hybrid DFT (HSE06) gives an O-site vacancy near the SiO2 (nitrided)/SiC (4H, polar faces) interface (0.9 Å inside amorphous SiO2 from interface 1 between nitrided SiO2 and the (0001) Si face of 4H-SiC, 2-fold Si-coordinated site) (remark: one site in one model) a total spin magnetization in charge state +2 of 0.00 Bohr magnetons and a nearest Si–Si spacing across the vacancy for q = +2 of 3.66 Å.

DFT (r2SCAN) gives an In atom (bonded to 6 O; 3.48 Å from the defect) at an O vacancy (charge 0; the missing O was bonded to 1 In and 3 Zn; nearest metals Zn at 1.4 Å, Zn at 1.8 Å, Zn at 1.9 Å, In at 2.3 Å and Zn at 3.0 Å) in amorphous indium zinc oxide with an atomic In:Zn ratio of 1:1 (remark: not checked against measurements; a learned potential made the glass; with the core hole its sign may differ) an initial-state In 1s core-level binding energy shift relative to the In average in the defect-free film of -0.15 eV and an initial-state ΔBE(In 1s) vs. the same atom without the defect of 0.05 eV.

transition-state theory on optB88-vdW//r2SCAN+rVV10 gives the reaction OH* + BuSH → SBu* + H2O (BuSH = butanethiol) on beta-Si3N4 (0001) with 6.0 OH and 6.0 NH groups per nm² (supercell area 1.50 nm², p_gas = 10 Pa) (remark: r2SCAN+rVV10 missed its lab check on sticking probabilities; the slab has a lower form) a log10 of the net turnover frequency in s⁻¹ at 150 °C, neglecting competing reactions of -22.5, a log10 of the net turnover frequency in s⁻¹ at 250 °C, neglecting competing reactions of -18.5, a log10 of the net turnover frequency in s⁻¹ at 350 °C, neglecting competing reactions of -15.8 and a log10 of the net turnover frequency in s⁻¹ at 450 °C, neglecting competing reactions of -13.9.

DFT (PBEsol) gives L12-ordered CuAu3 a cell parameter a of 3.974 Å. Experimentally, it has a = 3.98 Å (diffraction).